Computed values

iridium by PBE -> density of states within about 0.2 eV of the Fermi level 0.983 states/eV per atom, mean Fermi velocity 7.411 10⁵ m/s, Drude plasma energy (mean over directions) 10.37 eV, resistivity times mean free path, ρλ (mean over directions) 3.754 10⁻¹⁶ Ω m² [measured: Ir (Fm-3m): product of resistivity and mean free path = 3.8 10⁻¹⁶ Ω m² (film, 295 K, by Fuchs' model, Fuchs-Sondheimer fit of resistivity against thickness)]
Ti₂MnFe (space group P4/mmm), biaxially strained by +2.25% in the (001) plane by r2SCAN (remark: doubtful) -> density of states within about 0.2 eV of the Fermi level 0.726 states/eV per atom, mean Fermi velocity 3.622 10⁵ m/s, spin polarisation near the Fermi level -53.89 %, largest spin moment on one atom 1.785 μB